As measured, ZnS (P63mc) has a band gap of 3.91 eV (2H, 2 K, gap at Gamma). Calculations on 2H-zinc sulfide with B3LYP yield a theoretical Eg of 3.40 eV.
Measurements on Cr (Im-3m) find an ordered moment of 0.59 μB (bcc, spin-density-wave antiferromagnet, for Cr). Calculations on α-chromium with r²SCAN+D3 yield a m_spin(Cr) of 2.41 Bohr magnetons.
When MnPtSn (F-43m) is measured, the volume is 20.48 Å³/atom (diffraction). With rev-vdW-DF2, we obtain for C1b MnPtSn a volume of 19.6 Å3/atom.
In experiments on K2S (Fm-3m), the formation enthalpy is -376 kJ/mol (298 K). Calculations on K2S (potassium sulfide) (Fm-3m) with r²SCAN+rVV10 yield a formation energy from the elements of -1.27 eV atom⁻¹.
Experiment gives ZnGeAs2 (I-42d) a transverse speed of sound of 2.73 km/s and a Debye temperature of 263 K (from elastic constants). Calculations on chalcopyrite zinc germanium arsenide with optB86b-vdW yield a longitudinal wave velocity vl of 4.67 km s⁻¹, a transverse sound velocity vt of 2.70 km s⁻¹ and a Debye temperature TD of 312 K.
When BPO4 (I-4) is measured, a = 4.33 Å (powder, X-ray diffraction). With HSEsol, we obtain for cristobalite-type boron phosphate (I-4) a lattice parameter along the a axis of 4.354 Å and a unit-cell edge length c of 6.629 Å.
Calculations on TlSe-type thallium indium ditelluride (on the r2SCAN+rVV10 structure) with G0W0@r²SCAN, plus r²SCAN's shift by spin-orbit coupling yield a theoretical lowest direct bandgap of 1.20 eV.
Experimentally, TaB2 (P6/mmm) has a bulk modulus of 336.3 GPa (AlB2-type hexagonal, powder, equation of state from high-pressure X-ray diffraction). With LAK, we obtain for AlB2-type tantalum diboride (P6/mmm) a B0 of 311 GPa.
In the lab, Al2O3 (R-3c) shows a formation enthalpy of -399.09 kcal/mol (corundum (α), 298 K). Calculations on corundum (alumina) with r2SCAN meta-GGA yield a formation energy from the elements of -3.33 eV atom⁻¹.
With vdW-DF2, we obtain for β-barium orthotitanate a theoretical lowest direct bandgap of 4.14 eV.
In experiments on RbCu2VS4 (Ama2), the volume is 22.71 Å³/atom (293 K, diffraction). Calculations on RbCu2VS4 (Ama2) with r²SCAN+D4 yield a volume of 22.4 Å3/atom.
In experiments on Mg2Ge (Fm-3m), the static permittivity is 21.7. With RPBE, we obtain for antifluorite magnesium germanide an εs of 25.5.
When Ca3Cr2Si3O12 (Ia-3d) is measured, the formation enthalpy is -6034.6 kJ/mol (uvarovite, 298 K). With HSEsol, we obtain for Ca3Cr2Si3O12 (Ia-3d) a formation energy from the elements of -3.06 eV atom⁻¹.
When LiIO3 (P63) is measured, the refractive index is 1.883 (hexagonal, at 633 nm) and the size of the birefringence is 0.15 (α, single crystal, approximate, no - ne). With r2SCAN meta-GGA, we obtain for LiIO3 (P63) (on the r2SCAN+rVV10 structure) (remark: of the electrons alone, at long wavelengths) a refractive index n of 1.89 and a birefringence of 0.130.
With r2SCAN meta-GGA, we obtain for CuNb3O8 (P2_1/c) a formation energy from the elements of -2.58 eV atom⁻¹.
Experimentally, NbO2 (I41/a) has a formation enthalpy of -796.2 kJ/mol (298 K). With BEEF-vdW, we obtain for α-niobium dioxide (I4_1/a) a formation energy from the elements of -2.53 eV atom⁻¹.
Measurements on Co2VGa (Fm-3m) find a saturation moment per atom of 0.48 μB (L2_1 Heusler). With B3LYP, we obtain for Co2VGa (Fm-3m) a magnetic moment per atom of 0.50 μB/atom.
Calculations on chalcopyrite AgFeSe2 with HSE06+D3 yield a volume of 23.4 Å3/atom.
Measurements on LiFePO4 (Pnma) find an ordered moment of 3.93 μB (olivine, single crystal, for Fe, 10 K, single-crystal neutron diffraction). With optB86b-vdW, we obtain for LiFePO4 (Pnma) a m_spin(Fe) of 3.29 Bohr magnetons.
Experimentally, Cu2ZnGeS4 (I-4) has a band gap of 2.25 eV (single crystal, spectroscopic ellipsometry at room temperature). With MS2, we obtain for kesterite Cu2ZnGeS4 (I-4) a theoretical lowest direct bandgap of 0.96 eV.
Experiment gives GaP (F-43m) a refractive index of 3.32 (zincblende, at 299792 nm, at 1 THz). With r2SCAN meta-GGA, we obtain for GaP (gallium phosphide) (on the r2SCAN+D4 structure) (remark: of the electrons alone, at long wavelengths) a refractive index n of 3.05 and a birefringence of 0.000.
Experimentally, CuZn (Pm-3m) has a formation enthalpy of -23.9 kJ/mol. With r2SCAN meta-GGA, we obtain for B2 CuZn a formation energy from the elements of -0.11 eV atom⁻¹.
As measured, YIr2 (Fd-3m) has a volume of 17.58 Å³/atom (diffraction). Calculations on cubic Laves phase YIr2 with B3LYP yield a volume of 18.4 Å3/atom.
In experiments on Ti2GeC (P63/mmc), the bulk modulus is 211 GPa (298 K, compression). Calculations on Ti2GeC MAX phase with LAK yield a B0 of 161 GPa.
Calculations on Ni3V2O8 (Cmce) with RPBE yield a magnetic moment per atom of 0.15 μB/atom.
Experimentally, K2B4O7 (phase not stated) has a formation enthalpy of -3326.3 kJ/mol (298 K). Calculations on K2B4O7 (potassium tetraborate) (P-1) with r2SCAN meta-GGA yield a formation energy from the elements of -2.56 eV atom⁻¹.
With r²SCAN+rVV10, we obtain for tetrahedrite Cu12Sb4S13 an E_coh of 3.78 eV atom⁻¹.
With PBE+U, we obtain for spherocobaltite (cobalt carbonate) (remark: in its own antiferromagnetic order) a magnetic moment per atom of 0.00 μB/atom.
Calculations on omeiite (OsAs2) (Pnnm) with HSE06 hybrid DFT yield a theoretical lowest direct bandgap of 1.63 eV.
Measurements on Na2IrO3 (C2/m) find a = 5.427, b = 9.395, c = 5.614 Å (monoclinic honeycomb, single crystal, x-ray diffraction, on the paper's own axes). Calculations on Na2IrO3 (C2/m) with SCAN yield a lattice parameter along the a axis of 5.455 Å, a cell length b of 9.422 Å, a unit-cell edge length c of 5.518 Å and a lattice parameter β of 109.66 degrees.
In experiments on LiTaO3 (R3c), the volume is 10.56 Å³/atom (diffraction). Calculations on ferroelectric LiTaO3 (R3c) with HSEsol yield a volume of 10.3 Å3/atom.
In the lab, CaB6 (Pm-3m) shows a formation enthalpy of -28.6 kcal/mol, or -0.177 eV/atom (298 K). Calculations on CaB6 (calcium hexaboride) (Pm-3m) with BLYP yield a formation energy from the elements of -0.48 eV atom⁻¹.